Computed values

PBEsol run on GaAl3O6 in R-3, R-3 configuration, 29% heteroatomic pairs finished: E_form = -2.85 eV atom⁻¹
PBE run on InBP2 in P-4m2, under biaxial strain of +2% in the (001) plane (remark: without LO-TO splitting) finished: highest optical phonon frequency at Γ = 616 cm^-1
r²SCAN run on GaN in P6_3/mmc finished: theoretical direct band gap = 2.152 eV [measured: GaN (wurtzite, P63mc): band gap = 3.5 eV]
LDA run on CsBr2F in P4/mmm finished: theoretical electronic band gap = 1.59 eV
r2SCAN+rVV10 run on Sc3GaAlN5 in R3m finished: E_form = -1.66 eV atom⁻¹
PBE run on GaAs, +2% axial strain along [111] at fixed cross-section (remark: without LO-TO splitting) finished: highest optical phonon frequency at Γ = 251 cm^-1 [measured: unstrained GaAs (F-43m): highest zone-centre phonon = 269 cm⁻¹ (far-infrared ellipsometry)]
r²SCAN run on PbSi5C6 in P31m (remark: doubtful) finished: effective mass of electrons = 0.81 m_0
PBEsol run on hexagonal Rb3Sb in P63/mmc, -4.5% uniaxial strain along [1-100], other dimensions held finished: lowest optical-branch frequency at the BZ center (negative for an imaginary mode) = 29.92 cm^-1
PBEsol run on Cu2O in Pn-3m, -2% uniaxial strain along [110] finished: density = 6.203 g/cm^3, average distance from each atom to its closest neighbor = 1.840 angstrom, shortest O–X distance (X in the first shell) = 1.839 angstrom, longest O bond length in the first coordination shell = 1.841 angstrom, strain averaged over the two transverse directions = 0.962 % [measured: unstrained Cu2O (Pn-3m): density = 6 g/cm³ (293 to 298 K)]
LDA run on monoclinic Ag2Te, under biaxial strain of -0.75% in the (001) plane finished: electronic DOS in a window of about ±0.4 eV centered on the Fermi energy = 0.152 states/eV per atom
LDA run on GaIn3Se4 in I-42m, constrained to the In3GaTe4 lattice (remark: without LO-TO splitting) finished: highest optical phonon frequency at Γ = 236 cm^-1
SCAN run on Ni4GeSi3 in R3 finished: electronic DOS in a window of about ±0.2 eV centered on the Fermi energy = 0.312 states/eV per atom